Within r2SCAN0, an arsenic atom occupying a selenium lattice site (3-fold site) in monoclinic BaSiSe3 (space group C2/m, no. 12) (8.33% As-doped) (remark: doubtful) is found to have a calculated maximum gap around the Fermi energy of 2.325 eV.
Within DFT-HSE06, MgAg2SnSe4 (space group I-4) is found to have a calculated maximum gap around the Fermi energy of 1.299 eV and a calculated ε(lowest unoccupied) − ε(highest occupied) of 1.299 eV.
Within HSE06+D3(BJ), a neutral chlorine vacancy defect in monoclinic GaCl (gallium monochloride) (space group C2/m, no. 12) (calculated in a cell of 32 atoms) is found to have a calculated maximum gap around the Fermi energy of 0.513 eV and a calculated ε(lowest unoccupied) − ε(highest occupied) of 0.000 eV.
Within HISS, cinnabar (mercury sulfide) (space group P3_221, no. 154) is found to have a calculated maximum gap around the Fermi energy of 2.687 eV and a calculated ε(lowest unoccupied) − ε(highest occupied) of 2.687 eV. As measured, it has a band gap of 2.0 eV.
monoclinic SrSnP2O8 (space group C2/m, no. 12) was studied in DFT-HSE06, where its calculated maximum gap around the Fermi energy equals 5.763 eV and its calculated ε(lowest unoccupied) − ε(highest occupied) equals 5.763 eV. In the lab, SrSnP2O8 (phase not stated) shows an optical gap of 3.76 eV (UV absorption edge, UV-Vis absorption).
A neutral Hg-on-Zn antisite (site 1 of 2) in Hg3Zn2S5 (space group Cm) (30-atom cell) was studied in DFT-HSE06, where its calculated maximum gap around the Fermi energy equals 0.818 eV and its calculated ε(lowest unoccupied) − ε(highest occupied) equals 0.818 eV.
Within DFT-HSE06, a cadmium atom occupying a zirconium lattice site in zircon-type ZrSiO4 (sublattice concentration 1/6) (remark: doubtful: the moment doesn't fit the electron count, so bands are partly filled on this k-mesh) is found to have a calculated maximum gap around the Fermi energy of 5.354 eV, a calculated ε(lowest unoccupied) − ε(highest occupied) of 0.000 eV, a total spin moment ms of the cell of 1.5 Bohr magnetons and a largest local spin magnetic moment μ_spin of 0.170 Bohr magnetons. As measured, undoped ZrSiO4 (I41/amd) has a band gap of 7.1 eV (estimate from synchrotron-excited luminescence spectra).
Within DFT-HSE06, a scandium atom occupying a copper lattice site (site 2 of 2) in triclinic Cu3Nb2O8 (space group P-1, no. 2) (8.33% Sc-doped) (remark: not the ground state; doubtful) is found to have a calculated maximum gap around the Fermi energy of 1.733 eV. Experimentally, Cu3Nb2O8 (P-1) has a band gap of 2.5 eV (film, 145 nm, 295 K, UV-vis absorption edge).
triclinic In3Ga2Al2As7 (space group P1, no. 1) was studied in DFT-HSE06, where its calculated maximum gap around the Fermi energy equals 1.193 eV and its calculated ε(lowest unoccupied) − ε(highest occupied) equals 1.193 eV.
A selenium atom occupying a molybdenum lattice site in wolframite-type magnesium molybdate (sublattice concentration 1/4) was studied in DFT-HSE06, where its calculated maximum gap around the Fermi energy equals 3.779 eV and its calculated ε(lowest unoccupied) − ε(highest occupied) equals 3.779 eV. When MgMoO4 (C2/m) is measured, the optical gap is 4.97 eV (the energy at which the edge's Urbach tails converge, from 100 to 500 K, by optical absorption, on a single crystal).
Within DFT-HSE06, a neutral mercury antisite on the zinc site (site 2 of 2) in tetragonal Hg3Zn4S7 (space group I-4m2, no. 119) (calculated in a cell of 28 atoms) is found to have a calculated maximum gap around the Fermi energy of 1.603 eV and a calculated ε(lowest unoccupied) − ε(highest occupied) of 1.603 eV.
A titanium atom occupying an yttrium lattice site in monoclinic YScO4 (space group Cm, no. 8) (25% Ti-doped) was studied in r2SCAN+rVV10, where its calculated maximum gap around the Fermi energy equals 0.862 eV and its calculated ε(lowest unoccupied) − ε(highest occupied) equals 0.000 eV.